Simulation summary

Formula & Symmetry & System & Functional & Remark & Result & experimental value \\
\hline
LaRhGe3 & I4mm, No. 107 & - & DFT (r2SCAN) & - & lattice constant a 4.437 Å; lattice constant c 10.08 Å; density 7.697 g/cm³; mean distance to the nearest neighbour 2.590 Å; shortest distance between two atoms 2.409 Å & a = 4.419, c = 10.049 Å (body-centred tetragonal, non-centrosymmetric, 300 K, powder XRD) \\
cuprostibite (Cu2Sb) & - & point defect Fe_{Cu} (12-fold site), 1 out of 16 & DFT-PBEsol & - & lattice constant a 3.957 Å; lattice constant c 6.037 Å; mean distance from the doped site to its 12 nearest neighbours 2.664 Å; change in volume per atom -0.396 % & - \\
Ga2AlP3 & I-4m2, No. 119 & - & DFT-PBEsol & - & lattice constant a 3.854 Å; lattice constant c 16.33 Å; density 3.550 g/cm³; mean distance to the nearest neighbour 2.358 Å; shortest distance between two atoms 2.356 Å & - \\
GeSi7 & R3, No. 146 & point defect As_{Ge}, 1 out of 4 & DFT-PBEsol & - & lattice constant a 9.403 Å; lattice constant c 5.750 Å; mean distance from the doped site to its 4 nearest neighbours 2.440 Å; change in volume per atom -0.103 % & - \\
PtNiGe2 & Pmc2_1, No. 26 & - & DFT-PBEsol & - & lattice constant a 3.547 Å; lattice constant b 5.966 Å; lattice constant c 5.533 Å; density 11.32 g/cm³; mean distance to the nearest neighbour 2.395 Å; shortest distance between two atoms 2.378 Å & - \\
TaSi3C4 & P3m1 & - & DFT-PBEsol & - & lattice constant a 3.135 Å; lattice constant c 10.60 Å; density 5.765 g/cm³; mean distance to the nearest neighbour 1.920 Å; shortest distance between two atoms 1.895 Å & - \\
CuGaS2 & Pmn2_1, No. 31 & point defect Ge_{Ga}, 25% Ge doping & DFT (r2SCAN) & - & lattice constant a 3.864 Å; lattice constant b 7.479 Å; lattice constant c 5.325 Å; mean distance from the doped site to its 4 nearest neighbours 2.468 Å; change in volume per atom 2.338 % & - \\
MnP-type NiSi & - & point defect Ge_{Si}, 1 out of 16 & DFT-PBE & doubtful: the k-mesh, or the interpolation on it, may be too coarse & lattice constant a 5.168 Å; lattice constant b 3.394 Å; lattice constant c 5.615 Å & - \\
Mg2SnS3 & P-3m1, No. 164 & - & DFT-PBEsol & - & lattice constant a 3.788 Å; lattice constant c 9.492 Å & - \\
HfSnSi2O8 & I-4m2 & Al substituting for Si (site 1 of 2), 1 in 6 & DFT-PBEsol & - & lattice constant a 6.537 Å; lattice constant c 6.084 Å; mean distance from the doped site to its 4 nearest neighbours 1.745 Å; change in volume per atom 1.019 % & - \\
pyrite-type RhTe2 & - & point defect I_{Te}, 1 out of 16 & DFT (r2SCAN) & - & lattice constant a 6.520 Å; mean distance from the doped site to its 4 nearest neighbours 2.881 Å; change in volume per atom 0.823 % & - \\
Pt2Ni3 & C2/m, No. 12 & point defect Mn_{Ni} (site 1 of 2), 1 out of 18 & DFT-PBE & - & lattice constant a 8.278 Å; lattice constant b 3.744 Å; lattice constant c 5.868 Å; mean distance from the doped site to its 12 nearest neighbours 2.649 Å; change in volume per atom 0.627 % & - \\
4H-ZnS & P6_3mc, No. 186 & point defect Au_{Zn} (site 1 of 2), 6.25% Au doping & DFT-PBEsol & - & lattice constant a 3.785 Å; lattice constant c 12.49 Å; mean distance from the doped site to its 4 nearest neighbours 2.421 Å; change in volume per atom 0.679 % & - \\
beta-Si3N4 & - & point defect Ga_{Si}, 16.7% Ga doping & DFT-PBEsol & - & lattice constant a 7.755 Å; lattice constant c 2.940 Å; mean distance from the doped site to its 4 nearest neighbours 1.861 Å; change in volume per atom 4.483 % & - \\
Mn2CuSn & Ama2, No. 40 & - & DFT-PBEsol & - & lattice constant a 4.279 Å; lattice constant b 9.409 Å; lattice constant c 5.440 Å; density 8.861 g/cm³; mean distance to the nearest neighbour 2.539 Å; shortest distance between two atoms 2.451 Å & - \\
CdInAlO4 & R3m & Pb substituting for In, under +1.5% of biaxial strain in the (0001) plane (on the ordered crystal's own axes), 1 in 4 & DFT-PBEsol & - & lattice constant a 3.370 Å; lattice constant c 26.95 Å; mean distance from the doped site to its 6 nearest neighbours 2.296 Å; change in volume per atom 1.169 % & - \\